Simulation summary

Within DFT-LDA, C6H8Tl2O4 [P-1] (remark: doubtful: it includes the strain energy of another functional's geometry) is found to have a formation enthalpy of -0.44 eV atom⁻¹.

Within r²SCAN, Mo3CrAl2C2 [#156] is found to have a formation enthalpy of -0.16 eV atom⁻¹.

Within vdW-DF, Sc4LiZnGa2 [#123] (remark: doubtful: it includes the strain energy of another functional's geometry) is found to have a formation enthalpy of -0.43 eV atom⁻¹.

Within RPA@r2SCAN, TeBiCl [#156] is found to have a formation enthalpy of -0.63 eV atom⁻¹. In experiments on TeBiCl (P63mc), the formation enthalpy is -165 kJ/mol, or -0.571 eV per atom (give or take 0.023, at 298 K, from vapour pressures).

Within HSE, GaPd6Te [#123] is found to have a formation enthalpy of -0.50 eV atom⁻¹.

Within r²SCAN, MgTl2HfTe4 [#125] is found to have a formation enthalpy of -0.71 eV atom⁻¹.

Within vdW-DF, AuZnI3 [#12] (remark: doubtful: it includes the strain energy of another functional's geometry) is found to have a formation enthalpy of -0.44 eV atom⁻¹.

GaIn2AlN4 [#139] was studied in RPA@r2SCAN, where its formation enthalpy equals -0.15 eV atom⁻¹.

Within SCAN, Al6Sb5As [#8] (remark: doubtful: it includes the strain energy of another functional's geometry) is found to have a formation enthalpy of -0.26 eV atom⁻¹.

Within revTPSS, calcium thiosilicate (Ca2SiS4) [#11] (remark: doubtful: it includes the strain energy of another functional's geometry) is found to have a formation enthalpy of -1.60 eV atom⁻¹.

Within GGA-PBEsol, dipotassium disulfide (KS) [#189] is found to have a formation enthalpy of -0.95 eV atom⁻¹. Measurements on it find a formation enthalpy of -432.2 kJ/mol for K2S2 (298 K).

Within GGA-PBEsol, SnSiC4P8 [#215] is found to have a formation enthalpy of 1.49 eV atom⁻¹.

Within GGA-PBEsol, Sc5GaN6 [#123] is found to have a formation enthalpy of -1.74 eV atom⁻¹.

Mo4CoRh [#216] was studied in HSE, where its formation enthalpy equals 0.38 eV atom⁻¹.

TaMoB [#63] was studied in BEEF-vdW (remark: doubtful: it includes the strain energy of another functional's geometry), where its formation enthalpy equals -0.55 eV atom⁻¹.

Within GGA-PBEsol, delafossite silver indium oxide [#166] is found to have a formation enthalpy of -1.11 eV atom⁻¹.